Q: What does vdW-DF-cx give for CrIr2Zn [P4/mmm]?
A: The D(E) averaged from about 0.2 eV below to about 0.2 eV above E_F is 0.669 states/eV per atom and the mean Fermi speed is 4.957 10⁵ m/s.

As measured, U3O8 (Amm2) has a band gap of 1.89 eV (film, UV-vis spectroscopy).
Task: estimate the HSE12s result for U3O8 [P-62m] (started as P-62m) (remark: doubtful).
Answer: theoretical band gap 0.00 eV

Task: estimate the PBEsol result for CuGaTi2S6 [R3].
Answer: E_form -0.94 eV atom⁻¹

Q: What does HLE16 give for ScHg2RbTe4 [I222] (+0.75% shear strain between [010] and [100])?
A: The hole effective mass m_h* harmonically averaged over directions is 2.529 m_e.